First-principles data

At the HSE level, NbO4Sb (C2/c) shows a volume of 13.1 Å³ per atom. Experiment gives NbO4Sb (Pna21) a volume of 13.47 Å³/atom (diffraction).
At the r²SCAN level, the (0001) surface of Pt3Zn2 (R-3m) (10.6 Å film) shows an average nearest-neighbor distance of 2.578 Å, a slab thickness d between the centres of the outermost atoms of 8.094 Å and a shortest interatomic distance d_min of 2.564 Å.
According to r²SCAN, In2Al2BAs5 (R3m) has a length of lattice vector a of 4.025 Å and a length of lattice vector c of 49.84 Å.
According to SCAN+rVV10, Se(Cu) in wurtzite-stannite CdCu2S4Si (1 in 8) (remark: doubtful: it includes the strain energy of another functional's geometry) has a substitution energy E_sub of 2.43 eV.
At the rMGGAC level, Ba2Au3 (R-3m) shows a near-Fermi-level density of states (DOS, window half-width ≈ 0.2 eV) of 0.518 states/eV per atom.
At the HSE12s+SOC level, the (11-20) surface of SrPtZn (P-6m2) (10.8 Å film) (remark: doubtful: it includes the strain energy of another functional's geometry) shows a surface energy σ of 0.85 J/m².
At the r²SCAN level, zirconium monosulfide (I41md) shows a threshold energy for strong absorption (10 per micrometer) of 0.818 eV, a reflectivity R(λ = 589 nm) of 46.64 %, a real part of the complex refractive index at 589 nm of 3.298, an imaginary refractive index (589 nm) of 2.500, a real part of the complex refractive index at 193 nm of 2.337 and an imaginary refractive index (193 nm) of 1.620.
At the DD-RSH-CAM level, AuCs2F6Na (I4/mmm) (remark: doubtful) shows a calculated largest energy gap near the Fermi level of 6.391 eV.
At the MS-B86bl level, Ge(Si) in Si3Zr5 (P-31m) (1 in 18) shows a near-Fermi-level density of states (DOS, window half-width ≈ 0.4 eV) of 0.497 states/eV per atom.
At the LDA level, F(O) (site 5 of 7) in Ba2O22Ti13 (Cmce) (1 in 44) (remark: doubtful: it includes the strain energy of another functional's geometry) shows a substitution energy E_sub of 0.90 eV.
At the GGA-PBEsol level, Al(Pb) in Pb3SbZr5 (P63/mcm) (1 in 12) shows a near-Fermi-level density of states (DOS, window half-width ≈ 0.4 eV) of 0.529 states/eV per atom.
According to LDA, a neutral Ni-on-Sn antisite (site 3 of 3) in Sr2PdNi3Sn4 (P-4m2) (30-atom cell, from the pure elements) (remark: doubtful: it includes the strain energy of another functional's geometry) has a formation enthalpy of 2.31 eV.
At the vdW-DF2 level, the (100) facet of Bi4Sc5Se (I4/mmm) (8.3 Å film) shows a near-Fermi-level density of states (DOS, window half-width ≈ 0.2 eV) of 0.559 states/eV per atom.
According to HSE, a (001) film of GeO2 (about 10 Å thick, with S for the outermost O) has a calculated E_g (direct) of 3.501 eV.
At the GGA-PBEsol level, CrMo2N4W (P-6m2) shows a bulk modulus K of 377 GPa.
At the GGA-PBEsol level, Ta substituting for Ca in Ca3AlO (Pm-3m) (1 in 24) (remark: doubtful) shows a substitution energy E_sub of 2.28 eV.
At the r²SCAN level, the (100) facet of BiNY2 (P4/nmm) (6.8 Å film) shows a surface energy σ of 1.16 J/m².
At the GGA-PBEsol level, the (10-10) surface of Ag3CuIn3 (P63/mmc) (14.4 Å film) shows a near-Fermi-level density of states (DOS, window half-width ≈ 0.2 eV) of 0.363 states/eV per atom.
According to GGA-PBEsol, the (010) surface of Ti2N2S (Cmc21) (5.9 Å film) has a calculated E_g (direct) of 1.678 eV.
At the N12 level, the (0001) facet of Mo2Ti3 (R-3m) (9.1 Å film) shows a near-Fermi-level density of states (DOS, window half-width ≈ 0.2 eV) of 1.387 states/eV per atom.
According to r2SCAN+SOC, the (11-20) facet of N2TaY (P63/mmc) (6.3 Å film) (remark: doubtful: it includes the strain energy of another functional's geometry) has a surface energy σ of 2.29 J/m².
At the HSE level, the (11-20) surface of HfZr3Sb2P2 (P3m1) (9.5 Å film) shows a calculated E_gap of 0.00 eV.
According to HISS, AuAlS2 (P2/c) has a calculated E_g (direct) of 2.527 eV.
According to vdW-DF2, V(Os)× in H6Li4Os (R-3c) (44-atom cell, from the pure elements) (remark: doubtful: it includes the strain energy of another functional's geometry) has a formation enthalpy of 3.83 eV.
At the mBEEF level, TiNbCo16 (C2/m) (remark: doubtful: it includes the strain energy of another functional's geometry) shows an E_form of -0.12 eV atom⁻¹.
According to TM, a thin (110)-oriented layer of IrNb2Pd (about 8 Å thick) has a near-Fermi-level density of states (DOS, window half-width ≈ 0.2 eV) of 0.892 states/eV per atom.
According to GGA-PBEsol, the (10-10) facet of Ca3GeIn3Pd2 (P-62m) (6.6 Å film) has an E_vac − E_F of 2.98 eV.
At the GGA-PBEsol level, lithium fluorosilicate (P321) shows a volume of 9.9 Å³ per atom.
According to BEEF-vdW, the (010) facet of iridium monosilicide (P21/c) (11.4 Å film) has an E_vac − E_F of 4.96 eV. In experiments on IrSi (Pnma), the work function is 5.08 eV (photoemission in UHV).
According to PET-OMat-S (machine-learned potential), the (101) surface of NbPd2Al3 (P4/mmm) (5.6 Å film) has a surface energy σ of 1.57 J/m².
At the r2SCAN+SOC level, Y(La) (15-fold site) in La4Pd2Sn5 (C2/m) (1 in 12) (remark: doubtful: it includes the strain energy of another functional's geometry) shows a substitution energy E_sub of 0.36 eV.
At the r²SCAN level, Sc2Te3 (P21/m) shows a m_h* (harmonic average over directions) of 0.244 mₑ.